DFT results

## TaMn2S6 [C2/m], ultrathin sheet, 1 layer
HSE06 results
remark: doubtful: the k-mesh, or the interpolation on it, may be too coarse
net moment: 0.8 μB/atom

## Sr4Nb3SbO14 [Cm]
SOGGA11 results
remark: doubtful: it includes the strain energy of another functional's geometry
energy of mixing from Sr2Nb2O7 and Sr2Sb2O7 in the Cmc21 structure: -9.354 meV/atom

## Ti8CO4 [P-4m2], substitutional nitrogen impurity at the oxygen site (site 2 of 3), 1 in 8
r2SCAN results
lattice constant a: 4.218 Å
lattice constant c: 8.447 Å
mean distance from the doped site to its 6 nearest neighbours: 2.068 Å
change in volume per atom: 0.357 %

## HfGe3O8 [P2/m], neutral hafnium vacancy defect, 48-atom cell, from the pure elements
r2SCAN results
remark: doubtful
defect formation energy: 16.2 eV

## KAg2PSe4 [I-42m], (100) surface, 6.8 Å film
HSE06 results
calculated band gap: 2.2 eV

## ordered ZnIn1.5Al0.5O4 [R-3m], neutral interstitial oxygen, 28-atom cell, from the pure elements
r2SCAN results
defect formation energy: 1.7 eV

## PtCo3Al4 [Im-3m]
PBEsol results
density of states within about 0.4 eV of the Fermi level: 0.487 states/eV per atom
spin polarisation near the Fermi level: 21.65 %
largest spin moment on one atom: 0.447 μB

## ordered In0.5Ga0.5Sb [Pmc21], (110) surface, 11.6 Å film
MS2 results
ionization energy: 4.6 eV

## SrNiCuSi [P-6m2], (11-20) surface, 6.1 Å film
HISS results
work function: 3.2 eV

## chalcopyrite MgSiAs2, substitutional tellurium impurity at the silicon site, 1 in 8
GW (G0W0@r2SCAN) results
calculated widest gap near the Fermi level: 0.650 eV
calculated gap between filled and empty levels: 0.369 eV
lab value: undoped MgSiAs2 (I-42d): band gap = 1.83 eV

## IrCo2 [P-3m1], substitutional nickel impurity at the cobalt site (site 4 of 4), 4.17% Ni
PBEsol results
remark: not the ground state
density of states within about 0.4 eV of the Fermi level: 1.151 states/eV per atom
spin polarisation near the Fermi level: -16.74 %
net spin moment of the cell: 39.56 μB
largest spin moment on one atom: 1.722 μB

## BaAu2GeTe4 [I222], (010) surface, 11.9 Å film
r2SCAN+SOC results
remark: doubtful: it includes the strain energy of another functional's geometry
surface energy: 0.2 J/m2